Computed values

Experiment gives SiC (6H, P63mc) a band gap of 2.9 eV (300 K, indirect). HSE06@PBE gives SiC (Pnnm) a computed band gap of 1.0 eV.
In the lab, ZnGeN2 (Pna21) at ambient pressure shows a highest zone-centre phonon of 785.9 cm⁻¹ (single crystal, polarized micro-Raman). GGA-PBEsol gives ZnGeN2 (R3m) (at 2.5 GPa) (remark: without LO-TO splitting) a highest Γ-point phonon frequency of 778 1/cm.
r²SCAN gives LaPd2Ge2 (I4/mmm, No. 139) (at 6 GPa) (remark: without LO-TO splitting) a highest Γ-point phonon frequency of 246 1/cm.
In experiments on unstrained Y (P63/mmc), the volume is 33.01 Å³/atom (diffraction). LDA predicts that hcp Y (P63/mmc) (+1.5% uniaxial strain along [11-20]) has a V/N of 30 A^3/atom.